Computed values

crystal	symmetry	case	method	theoretical VBM–CBM gap [eV]	expt.
trigonal ordered In₀.₅Ga₀.₅N	P3m1, No. 156	applied [0001]–[1-100] shear of +3.6%	DFT (LDA)	0.46	In0.5Ga0.5N (alloy, wurtzite, P63mc): band gap = 1.75 eV (film, 295 K, optical absorption)
BiSeCl	Pnma	-	PBE+D3(BJ)	1.64	-
Ta4Co7Cu	C2/m	-0.5% biaxial strain in the (100) plane	DFT-PBE	0.00	-
BaSrHf2O6	P4/mmm	+1% uniaxial strain along [001]	DFT-PBEsol	3.66	-
TiNbN2	P4/mmm	+1.5% biaxial strain in the (001) plane, other dimensions held	DFT-PBE	0.00	-
Ca2BiTaO6	P4/mmm	-	TPSS	0.00	-
tetragonal SrPbTi₂O₆	I4mm, No. 107	-	PBEsol0	3.98	Pb0.5Sr0.5TiO3 (alloy): optical gap = 3.55 eV (film)
hexagonal AlSn₂N	P6₃/mmc, No. 194	cell parameters taken from InSn₂N	WC	0.00	-
rhombohedral gallium(III) phosphide (GaP)	R-3m, No. 166	-1% (11-20) biaxial strain	HSE06@PBE	1.42	unstrained GaP (phase not stated): band gap = 2.32 eV (77 K)
monoclinic WMo₂GeSi₅	Cm, No. 8	under uniaxial strain of -3.6% in the [010] direction, other dimensions fixed	LAK	0.00	-
P-gold monobromide	-	+0.8% (001) biaxial strain	PBE0@PBE	3.20	-
hexagonal Pd₃Ir₃GeSi₂	P-6, No. 174	-	rSCAN	0.00	-
SnPbSi2P2As2	Cm	-	DFT-r2SCAN	0.00	-
orthorhombic BaPbTi₂O₆	Imm2, No. 44	-	DFT-r2SCAN	2.55	-
trigonal ordered InP₀.₅Sb₀.₅	P3m1, No. 156	+0.5% [0001] uniaxial strain	DFT (LDA)	0.00	-
B1 indium(III) nitride	-	cell parameters taken from ZrN	rSCAN	0.91	unstrained InN (wurtzite, P63mc): band gap = 0.7 eV (298 K, approximate)
cubic NaPb₃	Pm-3m, No. 221	-	DFT-r2SCAN	0.00	band gap = 0 eV (cubic, a metal, no gap)
orthorhombic AuGaOSe	Pmm2, No. 25	at a pressure of 2 GPa	DFT (LDA)	0.00	-
rutile-type zirconium oxide	-	-	DFT-PBE	3.65	ZrO2 (phase not stated): band gap = 5.8 eV
PtNi3GeSi3	Pm	-	BLYP	0.00	-
monoclinic Ge₂Si	C2/m, No. 12	at a pressure of 8 GPa	GW (G₀W₀@PBEsol)	0.85	-
YSi2	P6/mmm	+1% biaxial strain in the (0001) plane	DFT-PBEsol	0.00	unstrained YSi2 (phase not stated): band gap = 0 eV (metallic, no gap)
tetragonal ordered Mg₀.₅Zn₀.₅O	P-4m2, No. 115	applied [100]–[001] shear of +5.4%	TPSS	2.03	Mg0.5Zn0.5O (alloy): band gap = 4.5 eV (film, metastable solid solution)
indium(III) phosphide (InP)	-	under uniaxial strain of +2% in the [111] direction, other dimensions fixed	GW (G₀W₀@PBE)	1.10	unstrained InP (F-43m): band gap = 1.35 eV (300 K)